Computed values

We ran PW91 on ZrCoP (zirconium cobalt phosphide) (space group P-62m) and found that its density of states within about 0.2 eV of the Fermi level is 0.637 states/eV per atom.
When AgCrS2 (silver chromium sulfide) (space group R3m) is calculated with DFT (PBEsol), the calculated band gap is 0.49 eV.
We ran PBE+D3(BJ) on CuAlCl4 (copper aluminum chloride) (space group P2/m) and found that its formation energy is -1.16 eV per atom.
We ran MACE-MPA-0+D3(BJ) (machine-learned potential) on H4 O5 Zn3 (space group P-3m1) and found that its elastic constant C44 is 20.53 GPa and its Poisson's ratio (Hill average) is 0.316.
We ran PET-OMAD-S (machine-learned potential) on tetragonal SrC2 (+3% axial strain in the [110] direction) (remark: without LO-TO splitting) and found that its highest zone-center phonon frequency is 1857 cm⁻¹. In experiments on unstrained SrC2 (I4/mmm), the highest zone-centre phonon is 1847 cm⁻¹ (powder, Raman).
When CoSe (space group P63/mmc) is calculated with PET-OMat-S (machine-learned potential), the formation energy is -0.14 eV per atom. Measurements on CoSe (P63/mmc) find a formation enthalpy of -14.6 kcal/mol (298 K).
When ordered BaZr0.5Ti0.5O3 (space group P4mm) is calculated with DFT (PBEsol) (remark: without LO-TO splitting), the highest zone-center phonon frequency is 747 cm⁻¹.
When γ′-Fe3NiN (at 1.5 gigapascals) is calculated with DFT (PBEsol), the calculated band gap is 0.00 eV.
We ran DFT (PBE) on Co1 Ge1 Ni1 Si1 (space group Pm) and found that its volume is 12.7 Å³ per atom.
We ran optB88-vdW on Ga2 Ge1 O7 Si1 (space group Cm) and found that its mean electron effective mass is 0.33 electron masses.
When InGaZnO4 (space group R3m) (+2.4% uniaxial strain along [11-20]) is calculated with DFT (PBE), the mean transverse strain is -0.825 %.
When monoclinic HfO2 (space group P21/c) is calculated with DFT (LDA), the formation energy is -4.16 eV per atom. In experiments on it, the formation enthalpy is -1144.7 kJ/mol (monoclinic, 298 K).
When double perovskite Cs2AgInBr6 (at 4.5 gigapascals) is calculated with DFT (PBEsol), the volume is 29.0 Å³ per atom.
We ran DFT (PBE) on TaWC2 (space group P4/mmm) (+2.4% biaxial strain in the (001) plane, other dimensions held) and found that its density of states within about 0.2 eV of the Fermi level is 0.413 states/eV per atom, its mean Fermi velocity is 8.242 10⁵ m/s and its mean in-plane stress, positive in tension is 18.88 GPa.
When ordered Ga0.75Al0.25P0.875As0.125 (space group P3m1) is calculated with DFT (PBEsol), the volume is 20.5 Å³ per atom.
We ran optB88-vdW on Ta2TiC3 (tantalum titanium carbide) (space group P-3m1) (at the lattice parameters of Hf2TiC3) and found that its density of states within about 0.2 eV of the Fermi level is 0.346 states/eV per atom.